Calculated properties

When the (010) surface of InGaAlP3 (Cm) (8.0 Å film) is calculated with DFT-PBE, the computed band gap Eg is 1.44 eV.
We ran DFT-PBE on Pb2SeTe (R-3m) and found that its computed band gap Eg is 0.40 eV. Experimentally, PbSe0.5Te0.5 (alloy, Fm-3m) has a band gap of 0.3 eV (300 K, optical gap).